We ran DFT-PBE on WNb2C3 (space group P-3m1) (+2% biaxial strain in the (0001) plane) and found that its lattice parameter a is 3.208 Å, its unit-cell edge length c is 7.581 Å, its ρ is 9.971 g/cm^3, its nearest-neighbor distance averaged over all atoms is 2.232 Å, its minimum first-shell distance around W is 2.212 Å and its longest W bond length in the first coordination shell is 2.212 Å.
When silver subfluoride (Ag2F) is calculated with DFT-PBE, the lattice parameter a is 3.045 Å, the unit-cell edge length c is 5.795 Å, the ρ is 8.378 g/cm^3 and the nearest-neighbor distance averaged over all atoms is 2.505 Å. Experimentally, it has a = 2.989 Å (anti-CdI2 type) and a density of 8.57 g/cm³.
When DyCr6Ge6 (space group P6/mmm) is calculated with DFT-PBE, the lattice parameter a is 5.106 Å and the unit-cell edge length c is 8.316 Å. When it is measured, a = 5.159, c = 8.277 Å (neutron diffraction).
We ran DFT-PBE on calcite-type GaBO3 ((0001) plane strained biaxially by -3%) and found that its lattice parameter a is 4.493 Å, its unit-cell edge length c is 14.77 Å, its ρ is 4.957 g/cm^3, its nearest-neighbor distance averaged over all atoms is 1.496 Å, its minimum first-shell distance around B is 1.373 Å and its longest B bond length in the first coordination shell is 1.373 Å. Experimentally, unstrained GaBO3 (R-3c) has a = 4.566, c = 14.176 Å (100 K, diffraction).
When PtCoNi2Ge2Si2 (space group Pm) is calculated with DFT-PBEsol, the lattice parameter a is 5.286 Å, the b is 3.416 Å, the unit-cell edge length c is 5.824 Å, the ρ is 9.045 g/cm^3, the nearest-neighbor distance averaged over all atoms is 2.312 Å and the angle β between the conventional lattice vectors a and c is 90.60 °.
When MgHgSe2 (space group Pm) ((001) plane strained biaxially by +0.5%) is calculated with DFT-PBEsol, the lattice parameter a is 6.027 Å, the b is 4.321 Å, the unit-cell edge length c is 12.74 Å, the ρ is 5.749 g/cm^3, the nearest-neighbor distance averaged over all atoms is 2.596 Å and the minimum first-shell distance around Mg is 2.572 Å.
When TaNb2P3 (space group Cm) is calculated with DFT-PBEsol, the lattice parameter a is 11.77 Å, the b is 3.313 Å, the unit-cell edge length c is 9.951 Å, the ρ is 8.199 g/cm^3, the nearest-neighbor distance averaged over all atoms is 2.515 Å and the angle β between the conventional lattice vectors a and c is 106.4 °.
When K2PbCuCl6 (space group Fm-3m) (under 1.5 GPa pressure) is calculated with DFT-r2SCAN, the lattice parameter a is 10.18 Å, the ρ is 3.532 g/cm^3, the nearest-neighbor distance averaged over all atoms is 2.664 Å, the minimum first-shell distance around Cu is 2.389 Å, the longest Cu bond length in the first coordination shell is 2.389 Å and the relative volume change is -4.005 %.
We ran DFT-PBEsol on Fe3Al (space group Fm-3m) (at 12 GPa) and found that its lattice parameter a is 5.560 Å, its ρ is 7.519 g/cm^3, its nearest-neighbor distance averaged over all atoms is 2.407 Å and its average Fe-site bond length (8 nearest neighbors) is 2.407 Å. When Fe3Al (DO3, Fm-3m) at ambient pressure is measured, the density is 6720 kg/m³ (nominal Fe3Al, alloy listed with about 2.5 wt% Cr and 1 wt% Nb). When Fe3Al (face-centred cubic, Fm-3m) at ambient pressure is measured, a = 5.78 Å.
When trigonal Te is calculated with PBE+D3(BJ), the lattice parameter a is 4.315 Å, the unit-cell edge length c is 5.967 Å, the ρ is 6.606 g/cm^3, the nearest-neighbor distance averaged over all atoms is 2.916 Å, the minimum first-shell distance around Te is 2.916 Å and the longest Te bond length in the first coordination shell is 2.916 Å. In the lab, Te (P3121) shows a = 4.457, c = 5.926 Å (α (γSe type), 298 K) and a density of 6.24 g/cm³ (hexagonal-rhombohedral, metallic).
We ran DFT-PBE on Ba2PbSnO6 (space group P4/mmm) (+1.5% biaxial strain in the (001) plane) and found that its lattice parameter a is 4.338 Å, its unit-cell edge length c is 8.498 Å, its ρ is 7.233 g/cm^3, its nearest-neighbor distance averaged over all atoms is 2.299 Å, its minimum first-shell distance around Sn is 2.046 Å and its longest Sn bond length in the first coordination shell is 2.169 Å.
When HfTiO4 (space group P4/nbm) (-0.8% biaxial strain in the (001) plane) is calculated with DFT-PBEsol, the lattice parameter a is 4.987 Å, the unit-cell edge length c is 4.876 Å, the ρ is 7.950 g/cm^3, the nearest-neighbor distance averaged over all atoms is 1.914 Å, the minimum first-shell distance around Ti is 1.864 Å and the longest Ti bond length in the first coordination shell is 1.864 Å. Experimentally, unstrained HfTiO4 (Pbcn) has a density of 7.21 g/cm³.